When Hg4AgAl3 in P4/mmm is calculated with optB86b-vdW, the formation energy is 0.14 eV/atom. When MgSc$_{4}$Ir$_{2}$ in R-3m is calculated with hybrid DFT (HSE06), the bulk modulus is 107 GPa. We ran optB88-vdW on TiHfN$_{2}$ in R-3m (at 2 GPa) and found that its density of states within about 0.2 eV of the Fermi energy is 0.405 states/eV per atom and its average v$_{F}$ is 6.183 10⁵ m/s. We ran hybrid DFT (HSE06) on Rh3NiAl4 in P4/mmm and found that its bulk modulus is 206 GPa. When InAl$_{4}$PSb$_{4}$ in I-4 (at 1 GPa) is calculated with M05, the computed E$_{g}$^dir is 2.738 eV. We ran hybrid DFT (HSE06) on USn in P6$_{3}$/mmc and found that its formation energy is -0.02 eV/atom. When RuCu2Al3 in P-3m1 is calculated with DFT (PBEsol), the lowest zone-center optical phonon frequency (negative if imaginary) is 120.7 cm-1. When Hg$_{4}$ZnSeTe$_{4}$ in I-4m2 (+2% biaxial strain in the (001) plane) is calculated with SOGGA, the strain energy per atom is 3.251 meV atom⁻¹ and the mean in-plane normal stress in the tension-positive convention is 0.815 GPa. We ran DFT (r2SCAN) on UAu$_{2}$ in P6/mmm (remark: not the ground state; doubtful: it relaxed to a cell whose proportions differ from the given one's by over 8%) and found that its density of states within about 0.2 eV of the Fermi energy is 0.907 states/eV per atom, its average v$_{F}$ is 3.009 10⁵ m/s, its spin polarization near the Fermi level is 29.69 % and its largest local spin magnetic moment μ$_{spin}$ is 2.276 Bohr magnetons. As measured, UAu2 (P6/mmm) has an ordered moment of 1 μB (for U, 2 K, magnetometry and neutron diffraction). We ran DFT (LDA) on TiMo$_{2}$AlC$_{2}$ MAX phase and found that its density of states within about 0.4 eV of the Fermi energy is 0.430 states/eV per atom. We ran DFT (r2SCAN) on Ag2SmGe2 in I4/mmm (-1% isotropic strain within the (001) plane) and found that its magnetization M is 1.13 μ_B/atom. When Ca$_{3}$SnHf$_{2}$O$_{9}$ in P4/mmm (at 1.5 GPa) is calculated with DFT (r2SCAN), the hole effective mass (harmonic mean over directions) is 1.354 m0. We ran DFT (LDA) on L12 PtCu$_{3}$ (+2% biaxial strain in the (110) plane, other dimensions held) (remark: doubtful) and found that its average v$_{F}$ is 5.225 10⁵ m/s. When NdRu2AsP in I4mm is calculated with hybrid DFT (HSE06), the magnetization M is 0.71 μ_B/atom. We ran r2SCAN+rVV10 on Mn$_{3}$FeSn$_{2}$F$_{12}$ in C2 and found that its magnetization M is 1.06 μ_B/atom. When B$_{3}$AlP$_{4}$ in Amm2 is calculated with DFT (r2SCAN), the volume is 13.9 Å³ per atom. When YbMnSb$_{2}$ in P4/nmm (spins up-down-up-down) is calculated with DFT (r2SCAN) (remark: 4f moments left out), the magnetization M is 0.00 μ_B/atom. When CdPb4Se5 in I4/mmm is calculated with DFT (PBEsol), the volume is 27.3 Å³ per atom. We ran DFT (r2SCAN) on ScAl3BN5 in R3m and found that its electron band mass is 3.57 m0. We ran HSE12 on Zn3HgBeSe5 in C2 (Imm2-type order, 40% pairs of dissimilar atoms) and found that its computed energy band gap is 2.11 eV. We ran HISS on Au$_{8}$InSn$_{2}$ in C2/m (-0.75% biaxial strain in the (001) plane) and found that its density of states within about 0.4 eV of the Fermi energy is 0.258 states/eV per atom. When rock-salt AlP in Fm-3m is calculated with hybrid DFT (HSE06), the computed energy band gap is 0.00 eV. When AlP (zincblende, F-43m) is measured, the band gap is 2.4 eV (indirect). When Ca2LaRuO6 in C2/m is calculated with hybrid DFT (HSE06), the computed energy band gap is 2.21 eV. We ran PBEsol+DMFT on Ba2MnB2O6 in R-3m (remark: not the ground state) and found that its computed energy band gap is 4.77 eV. When GaNbCN in P-6m2 is calculated with PET-MAD-S 1.6 (machine-learned potential) (remark: without LO-TO splitting), the highest phonon wavenumber at q = 0 (without LO–TO splitting) is 717 cm-1. When Cu$_{7}$Ag in P-6m2 (-1.5% biaxial strain in the (10-10) plane) is calculated with DFT (PBEsol), the density of states within about 0.2 eV of the Fermi energy is 0.335 states/eV per atom, the strain energy per atom is 3.394 meV atom⁻¹ and the mean in-plane normal stress in the tension-positive convention is -3.248 GPa. When Ni$_{2}$Cu in P2/m is calculated with DFT (r2SCAN), the magnetization M is 0.37 μ_B/atom. We ran PBEsol+D3(BJ) on BeCd$_{3}$TeS$_{3}$ in Amm2 (remark: doubtful: it includes the strain energy of another functional's geometry) and found that its formation energy is -0.60 eV/atom. We ran WC on Rb$_{2}$TlAs in Amm2 (on the lattice of Cs2TlAs) and found that its computed energy band gap is 0.25 eV. When Ti$_{4}$GaSn in P-6m2 (+1% biaxial strain in the (0001) plane) is calculated with PET-MAD-S 1.6 (machine-learned potential), the strain energy per atom is 3.020 meV atom⁻¹ and the mean in-plane normal stress in the tension-positive convention is 2.724 GPa. We ran hybrid DFT (HSE06) on Ca2CuO3 in Immm (at 5 GPa) and found that its computed energy band gap is 0.00 eV. In experiments on Ca2CuO3 (Immm) at ambient pressure, the band gap is 1.7 eV (electron spectroscopy). We ran AM05 on Ti$_{2}$AuAg in Pmm2 and found that its density of states within about 0.2 eV of the Fermi energy is 1.151 states/eV per atom, its average v$_{F}$ is 2.570 10⁵ m/s, its spin polarization near the Fermi level is 5.37 % and its largest local spin magnetic moment μ$_{spin}$ is 0.707 Bohr magnetons.